First-principles data

Crystal  Space group  Functional  Volume [Å³/atom]  observed
TiNbMn2  No. 225  r²SCAN  13.7  -
TlP3O9  Cc  r²SCAN  13.6  -
Ti2PdCu  No. 123  r²SCAN  14.8  -
CoNi2Pt4Cu  No. 99  r²SCAN  13.3  -
L12 YPt3  -  r²SCAN  17.2  volume 16.93 Å³/atom (diffraction)
Sr2Pd3AgIn4  No. 115  r²SCAN  24.0  -
YTaN2  R-3m  r²SCAN  12.2  -
MnFeP2  No. 11  r²SCAN  11.8  -
Cr5Te2Se6  No. 12  r²SCAN  21.5  -
TiCo6Al  No. 123  r²SCAN  11.5  -
CuAlGeS4  I-4  r²SCAN  20.1  -
C11H6F5NO2  P-1  r²SCAN+rVV10  10.1  -
KLiInBr3  No. 11  r²SCAN+rVV10  33.2  -
BaPt2Bi2  No. 139  r²SCAN+rVV10  26.1  -
CaPd3Si2  C2/m  r²SCAN  16.8  -
CrPd15In4  P4/mmm  r²SCAN  15.7  -
Na2BaU2S7  No. 139  r²SCAN+rVV10  26.1  -
rutile HfO2  P42/mnm  r²SCAN  12.6  HfO2 (P21/c): volume 11.53 Å³/atom (diffraction)
NiCuGe  No. 129  r²SCAN  12.9  -
La4RuCu  C2/c  r²SCAN  28.4  -
ordered HfGa0.5Al0.5  No. 11  r²SCAN  18.5  -
ordered YAuGe0.5Si0.5  No. 156  r²SCAN  20.8  -
C15H19NO2S  No. 2  r²SCAN+rVV10  8.3  -
BiInTe3  No. 11  r²SCAN+rVV10  39.0  -
Na3CaPu2S6  No. 12  r²SCAN  23.3  -
La2O2(CO3)  Cmcm  r²SCAN  14.4  -
La4Ag3Au  P4/mmm  r²SCAN  27.6  -
Tl2SnCl4F2  No. 12  r²SCAN+rVV10  24.2  -
Nb2PTe2  No. 166  r²SCAN+rVV10  23.2  -
CuV3(PO4)4  Pm  r²SCAN+U  11.5  -
Ti3PtAl2N  No. 227  r²SCAN  13.7  -
Li2MgW2O8  P-1  r²SCAN  10.4  -